First-principles data

According to GGA-PBE, 4H-Ag (space group P63/mmc) has a volume of 17.8 Å³ per atom. Experimentally, Ag (P63/mmc) has a volume of 18.04 Å³/atom (diffraction).
According to MEAM (force field), MnCo (space group P-6m2, No. 187) has a volume of 11.5 Å³ per atom.